Calculated properties

Ta$_{19}$Pt$_{3}$Zn$_{8}$ (Cm), (001) surface plane / DFT (r2SCAN) / surface energy 2.38 J/m^2
Na2LiBa4AgTe4F4 (P222), (102) surface / DFT (r2SCAN) / surface energy 0.45 J/m^2
Cs4Sr(SH)3(SeH)3 (R3c) / hybrid DFT (HSE06) / magnetic moment per atom 0.00 μB/atom
Ta$_{7}$N$_{9}$ (Immm), (011) surface plane / DFT (r2SCAN) / surface energy 1.57 J/m^2
HgO (Pnma) / hybrid DFT (HSE06) / atomic volume 18.0 A^3/atom; vs experiment: volume 16.07 Å³/atom (diffraction)
1T-PtSe2 (P-3m1) / r²SCAN+rVV10 / atomic volume 21.2 A^3/atom; vs experiment: volume 20.18 Å³/atom (diffraction)
AgBi$_{2}$O$_{4}$ (P4/ncc) / DFT (r2SCAN) / bulk elastic modulus 43 GPa
Cs$_{8}$Co$_{3}$MnW$_{2}$Re$_{2}$N$_{14}$ (P1) / DFT (r2SCAN) / ρ 5.91 g/cm³ / E$_{compound}$ − E$_{competing}$ phases 75 meV per atom / cohesion energy 4.44 eV/atom
Zn$_{2}$Ti$_{3}$O$_{8}$ (Pc) / DFT (r2SCAN) / calculated smallest valence-to-conduction band separation at the same k-point 2.82 eV
V$_{5}$B$_{12}$ (P6/mmm), (0001) surface plane / DFT (r2SCAN) / surface energy 1.44 J/m^2
Gd2Ge2O7 (P41212) / DFT (r2SCAN) / bulk elastic modulus 142 GPa
Mg3V2O8 (P4332) / hybrid DFT (HSE06) / magnetic moment per atom 0.00 μB/atom
Y8Rh5O8(OH)4Se4S4 (P2/m), (001) surface / r²SCAN+D4 / surface energy 0.24 J/m^2
BeAl$_{2}$GeAs$_{4}$ (I$\bar{4}$2m) / DFT (r2SCAN) / magnetic moment per atom 0.00 μB/atom
Ca$_{2}$ZnGeO$_{5}$ (Pnma) / DFT (PBEsol) / atomic volume 12.8 A^3/atom
Sr$_{2}$Y$_{2}$Sc$_{6}$In$_{4}$O$_{3}$ (I4/mmm), (001) surface plane / DFT (r2SCAN) / surface energy 0.38 J/m^2
InAl$_{7}$N$_{8}$ (Cm) / DFT (r2SCAN) / E$_{form}$ -1.39 eV/atom
Al$_{2}$SbP (I$\bar{4}$2d), hydrogen interstitial (H$_\text{i}$) / r²SCAN, against HSE06's band edges / donor energy level below the bottom of the conduction band 1.01 eV / acceptor energy level E$_{A}$ measured from the top of the valence band 0.80 eV / energy separation between the deepest defect level and the nearest band edge 0.80 eV / ΔE$_{form}$(H_i, q = +1) at the VBM 1.03 eV
ZnS (Pa$\bar{3}$) / DFT (r2SCAN) / ρ 4.46 g/cm³ / E$_{compound}$ − E$_{competing}$ phases 151 meV per atom / cohesion energy 3.04 eV/atom; vs experiment: ZnS (phase not stated): density 3980 kg/m³ (298 K); ZnS (β, F-43m): cohesive energy 3.17 eV per atom (298 K)
Y2AgGa (Fm-3m) / DFT (r2SCAN) / bulk elastic modulus 73 GPa
Ga$_{24}$RhB$_{7}$N$_{32}$ (P1) / hybrid DFT (HSE06) / E$_{form}$ -0.47 eV/atom
IrN$_{4}$F$_{2}$ (I4$_{1}$/a) / r²SCAN+rVV10 / atomic volume 14.9 A^3/atom
Mn$_{4}$SiP$_{3}$ (Pm) / DFT (r2SCAN) / shear modulus G 108 GPa / elastic modulus 245 GPa
Cr$_{2}$Zr$_{2}$TiO$_{12}$ (P$\bar{1}$) / DFT (r2SCAN) / ρ 3.92 g/cm³ / E$_{compound}$ − E$_{competing}$ phases 67 meV per atom / cohesion energy 6.01 eV/atom
Ba$_{3}$(AsO$_{4}$)$_{2}$ (R$\bar{3}$m) / hybrid DFT (HSE06) / calculated smallest valence-to-conduction band separation at the same k-point 6.54 eV / ρ 5.55 g/cm³ / E$_{compound}$ − E$_{competing}$ phases -152 meV per atom; vs experiment: density 5.6 g/cm³ (trigonal)
KPbBiTeO6 (P21) / DFT (r2SCAN) / atomic volume 15.0 A^3/atom
TiTc$_{2}$Si (Fm$\bar{3}$m), (221) surface plane / DFT (r2SCAN) / electron work function 4.26 eV
LiSrCaMg$_{2}$AlN$_{4}$ (P2$_{1}$/m) / r²SCAN+U ΔSCF, scaled to measurement / predicted lowest Ce³⁺ 4f → 5d excitation energy 1.80 eV
PdRuSbTe3 (P21), slab: large / DFT (r2SCAN) / ΔE_OH* (r2SCAN) 0.35 eV / ΔE_OOH* (r2SCAN) 3.51 eV
Ac$_{3}$SbAsN (Pnma) / r²SCAN+rVV10 / magnetic moment per atom 0.00 μB/atom
Y2Ni3Ga (R-3m) / DFT (r2SCAN) / ρ 7.30 g/cm³ / E$_{compound}$ − E$_{competing}$ phases 59 meV per atom / cohesion energy 4.63 eV/atom / density of states at the Fermi level 0.65 per eV per atom
Al$_{2}$GeO$_{5}$ (C2/c), fluorine interstitial (F$_\text{i}$) / r²SCAN, against HSE06's band edges / acceptor energy level E$_{A}$ measured from the top of the valence band 2.67 eV / energy separation between the deepest defect level and the nearest band edge 2.67 eV